Simulation summary

FeSi-type RuGe / PBEsol (remark: doubtful: the gap is so narrow that the bands may be crossed or inverted) / computed direct band gap 0.265 eV; vs observed: band gap = 0.15 eV (B20 cubic, ceramic, electrical resistivity)
Ti2HfBa3O9 (P4mm), ε_[001] = -1%, uniaxial / PBE / computed direct band gap 2.005 eV